DFT results

When Li2NiAsH (R3m, #160) is calculated with r2SCAN, the calculated band gap is 0.00 eV.

We ran HSE06 on PbSbO2I (Cmcm, #63) and found that its calculated band gap is 2.50 eV. As measured, PbSbO2I (alloy, I4/mmm) has a band gap of 2.48 eV (UV/Vis diffuse reflectance).

When BaHgI2 (Fm-3m, #225) is calculated with HSE06, the calculated band gap is 2.80 eV.

We ran HSE06 on ordered Ba0.5Sr0.5ThO3 (Pmc21, #26) and found that its calculated band gap is 5.54 eV.

When Zn(OH)2 (P-3m1, #164) is calculated with HSE06, the calculated band gap is 4.49 eV.

When BaMg2(PO4)2 (P21/c, #14) is calculated with r2SCAN, the calculated band gap is 5.46 eV.

When CaPt4Ge12 (Im-3, #204) is calculated with r2SCAN, the calculated band gap is 0.00 eV.

We ran HSE06 on BaNbO2N (P4mm) and found that its calculated band gap is 2.74 eV. In the lab, BaNbO2N (Pm-3m) shows an optical gap of 1.82 eV (powder, 298 K, absorption onset, UV-Vis reflectance).

We ran HSE06 on KCO (I4/mmm) and found that its calculated band gap is 3.61 eV.

We ran HSE06 on BPS4 (I222, #23) and found that its calculated band gap is 3.27 eV. As measured, BPS4 (alloy, Ibam) has a band gap of 3.3 eV (UV-vis-NIR spectroscopy).

We ran r2SCAN+rVV10 on ScNbTe4 (P-3m1, #164) and found that its calculated band gap is 0.00 eV.

We ran HSE06 on Na2SrHgAs2 (Pmc21) and found that its calculated band gap is 0.20 eV.

When Sc2Se3 (R-3m) is calculated with HSE06, the calculated band gap is 2.13 eV. As measured, Sc2Se3 (Fddd) has a band gap of 2.13 eV.

We ran DD-r2SCANH with spin-orbit coupling on BaPbW2O8 (I-4, #82) and found that its calculated band gap is 5.63 eV.

We ran r2SCAN on Hf3Zr3TcBi2 (P-62m) and found that its calculated band gap is 0.00 eV.

When In3PO4 (P63) is calculated with G0W0 with spin-orbit coupling, the calculated band gap is 1.45 eV.

When α-LiMgP is calculated with GW (G0W0 from r2SCAN), the calculated band gap is 2.74 eV. Experimentally, it has an optical gap of 2.43 eV (taken as a direct gap, at an unstated temperature).

When Pb2TeI2 (P-3m1, #164) is calculated with HSE06, the calculated band gap is 1.74 eV.

When montroydite (HgO) (Pnma) is calculated with HSE06, the calculated band gap is 2.53 eV. In the lab, it shows a band gap of 2.2 eV.

We ran r2SCAN on Fe3Sn (Pm-3m) and found that its calculated band gap is 0.00 eV.

We ran DD-r2SCANH with spin-orbit coupling on Cd2SiO4 (I-42m) and found that its calculated band gap is 5.06 eV.

We ran HSE06 on PbYO2Cl (I4mm) and found that its calculated band gap is 4.18 eV.

When YBi2O4Br (P4/mmm, #123) is calculated with HSE06, the calculated band gap is 2.24 eV.

We ran DD-RSH-CAM with spin-orbit coupling on SrSnSiS4 (Ama2) and found that its calculated band gap is 2.71 eV.

We ran r2SCAN on ordered As2Te1.5S1.5 (P21, #4) and found that its calculated band gap is 1.63 eV.

We ran HSE06 on Cs2HgSe2 (Pbam, #55) and found that its calculated band gap is 2.85 eV. As measured, it has an optical gap of 3.0 eV (at an unstated temperature, by diffuse reflectance, on a powder).

When CdZnAs4 (F222) is calculated with HSE06 with spin-orbit coupling, the calculated band gap is 1.12 eV.

We ran r2SCAN+rVV10 on LiCrTe2 (P-3m1, #164) and found that its calculated band gap is 0.52 eV.

We ran HSE06 on In2Te3 (Pmmn) and found that its calculated band gap is 0.76 eV. When In2Te3 (F-43m) is measured, the band gap is 1.2 eV.

When ottemannite Sn2S3 (Pnma) is calculated with HSE06+D3, the calculated band gap is 1.02 eV. As measured, it has a band gap of 1.1 eV (single crystal, 300 K, indirect, XPS and IPES).

We ran DD-r2SCANH with spin-orbit coupling on LiSrAs (Pnma, #62) and found that its calculated band gap is 2.01 eV.

When CsBeAs (P63/mmc, #194) is calculated with HSE06, the calculated band gap is 1.03 eV.